First-principles data

With DFT-r2SCAN, we obtain for Fe7Ni in Im-3m, #229 a magnetization M of 2.46 μB per atom. With DFT-r2SCAN, we obtain for V3Re3RuSi in R-3m, #166 (nonmagnetic calculation) a G of 144 GPa and a Young's modulus E of 371 GPa. With DFT-r2SCAN, we obtain for Th3B2C3 in P2/m, #10 a magnetization M of 0.00 μB per atom. With r2SCAN+rVV10, we obtain for K2SnSe3 in P-1, #2 a relative mass taken up as O2 in the first step of 7.4 %. Calculations on RhSi in P21/c, #14 with DFT-PBE yield a ΔEf of -0.80 eV/atom. When RhSi (P213) is measured, the formation enthalpy is -122.17 kJ/mol. With DFT-r2SCAN, we obtain for CsCd4P3 in P4/mmm, #123 a magnetization M of 0.00 μB per atom. Calculations on ZrP in Fm-3m, #225 (nonmagnetic calculation) with DFT-r2SCAN yield a ΔEf of -1.51 eV/atom. With DFT-HSE06, we obtain for Ba2LuBiO6 in I4/m, #87 a computed direct band gap of 3.48 eV. With DFT-HSE06, we obtain for Cs3VTe4 in I-43m, #217 a computed electronic band gap of 1.70 eV. Calculations on MnSnTe2 in I41/amd with DFT-r2SCAN yield a ΔEf of -0.35 eV/atom. Calculations on SrFe2O4 in Cmcm with DFT-r2SCAN yield a ΔEf of -2.05 eV/atom. Calculations on CrNb2Se4 in C2/m with DFT-PBE yield a magnetization M of 0.00 μB per atom. With r2SCAN+D4, we obtain for BiGeTe3 in R-3, #148 a computed direct band gap of 0.69 eV. With DFT-r2SCAN, we obtain for La2GaPS6 in Pc, #7 a magnetization M of 0.00 μB per atom. Calculations on MnTe in P4/nmm, #129 with r2SCAN+rVV10 yield a compression modulus of 19 GPa. As measured, MnTe (P63/mmc) has a bulk modulus of 54 GPa. With r2SCAN+rVV10, we obtain for K2Tl8Se5 in I422, #97 a crystallographic density Dx of 7.51 g/cm3, an energy relative to competing phases of -4 meV/atom and a cohesive energy (E_coh) of 2.89 eV/atom. With r2SCAN+U, we obtain for Sr2CrCl6 in C2 a ΔEf of -2.29 eV/atom. Calculations on CoNiPt4 in C2/m, #12 with DFT-r2SCAN yield a ΔEf of -0.08 eV/atom. With r2SCAN+U, we obtain for LiCoPO4 in Imma a maximum on-site magnetic moment of 2.62 μB, a saturation magnetisation μ_0M_s of 0.00 T and an E(lowest non-FM order) − E(FM) of -7 meV per magnetic atom. In the lab, LiCoPO4 (Pnma) shows an ordered moment of 3.54 μB (for Co, at a low temperature, by neutron diffraction, on a single crystal). In the lab, LiCoPO4 (olivine, orthorhombic, Pnma) shows a saturation moment per atom of 0.5143 μB (along b, pulsed-field magnetization). Calculations on Tm2TeS2 in P-3m1, #164 with DFT-HSE06 (remark: 4f levels left out) yield a computed electronic band gap of 2.29 eV. With DFT-PBE, we obtain for GdMgCu2 in Fm-3m, #225 a compression modulus of 67 GPa. Calculations on Ca4Rh5Si3 in C2/m, #12 with DFT-r2SCAN yield a computed electronic band gap of 0.00 eV. Calculations on LiYbSn in F-43m with DFT-PBE yield a volume per atom of 25.0 Å^3/atom. With DFT-r2SCAN, we obtain for CsCuCdS2 in I-4m2, #119 a crystallographic density Dx of 4.98 g/cm3, an energy relative to competing phases of 65 meV/atom and a cohesive energy (E_coh) of 3.13 eV/atom.